Task: estimate the HSE06 result for tin at the thallium position (6-fold site) in Cl9 Nb2 S4 Tl5 in Immm, #71 (on 1 of 10 sublattice sites).
Answer: calculated maximum bandgap in the neighbourhood of the Fermi energy 2.378 eV and calculated gap between the highest occupied and lowest unoccupied levels 0.000 eV

Task: estimate the HSE06 result for WO3 in P63/mcm.
Answer: calculated maximum bandgap in the neighbourhood of the Fermi energy 2.355 eV and calculated gap between the highest occupied and lowest unoccupied levels 2.355 eV
When WO3 (P21/c) is measured, the band gap is 2.8 eV (n-type).

Q: What does PBEsol give for neutral aluminum on the scandium site in Al1 N4 Sc2 Y1 in R-3m, #166 (32 atoms/cell)?
A: The calculated maximum bandgap in the neighbourhood of the Fermi energy is 0.230 eV and the calculated gap between the highest occupied and lowest unoccupied levels is 0.230 eV.

Task: estimate the DSH result for a neutral missing gold atom in Au1 Na1 O2 in Cmcm, #63 (48 atoms/cell) (remark: doubtful).
Answer: calculated maximum bandgap in the neighbourhood of the Fermi energy 1.438 eV

Q: What does HSE06 give for chlorine at the sulfur position (site 1 of 2) in Cu2 Mg1 S3 Se1 Si1 in Cm, #8 (on 1 of 15 sublattice sites)?
A: The calculated maximum bandgap in the neighbourhood of the Fermi energy is 1.422 eV, the calculated gap between the highest occupied and lowest unoccupied levels is 1.422 eV, the total magnetization of the cell is 1 Bohr magnetons and the maximum site-projected spin moment is 0.267 Bohr magnetons.

Q: What does LDA give for a neutral missing phosphorus atom in Ba1 Li1 P1 in P-6m2, #187 (54 atoms/cell)?
A: The calculated maximum bandgap in the neighbourhood of the Fermi energy is 0.277 eV and the calculated gap between the highest occupied and lowest unoccupied levels is 0.000 eV.

Q: What does DD-r2SCANH give for cobalt at the gold position in Au1 Ba2 In1 O4 in P4/mmm, #123 (on 1 of 4 sublattice sites) (remark: doubtful)?
A: The calculated maximum bandgap in the neighbourhood of the Fermi energy is 2.790 eV.

Task: estimate the r2SCAN result for indium at the thallium position in F6 Pd1 Tl2 in P-3m1, #164 (on 1 of 6 sublattice sites) (remark: doubtful: two programs disagree under PBEsol).
Answer: calculated maximum bandgap in the neighbourhood of the Fermi energy 0.968 eV and calculated gap between the highest occupied and lowest unoccupied levels 0.968 eV

Q: What does PBEsol give for LiZrRhSn in F-43m?
A: The calculated maximum bandgap in the neighbourhood of the Fermi energy is 1.360 eV and the calculated gap between the highest occupied and lowest unoccupied levels is 1.360 eV.

Task: estimate the HSE06 result for cadmium at the scandium position in Ga1 In2 N5 Sc2 in Immm, #71 (on 1 of 6 sublattice sites) (remark: doubtful: the moment doesn't fit the electron count, so bands are partly filled on this k-mesh).
Answer: calculated maximum bandgap in the neighbourhood of the Fermi energy 1.508 eV, calculated gap between the highest occupied and lowest unoccupied levels 0.000 eV, total magnetization of the cell 0.750 Bohr magnetons and maximum site-projected spin moment 0.119 Bohr magnetons

Task: estimate the DD-RSH-CAM result for indium at the boron position in B1 Ba1 Bi1 S4 in P-1, #2 (on 1 of 6 sublattice sites).
Answer: calculated maximum bandgap in the neighbourhood of the Fermi energy 2.892 eV and calculated gap between the highest occupied and lowest unoccupied levels 2.892 eV
As measured, undoped B1 Ba1 Bi1 S4 (C2/m) has a band gap of 2.34 eV (experimental value quoted from Geng et al.).

Q: What does HSE06 give for Al2 B3 N5 in I-4m2, #119?
A: The calculated maximum bandgap in the neighbourhood of the Fermi energy is 3.767 eV and the calculated gap between the highest occupied and lowest unoccupied levels is 3.767 eV.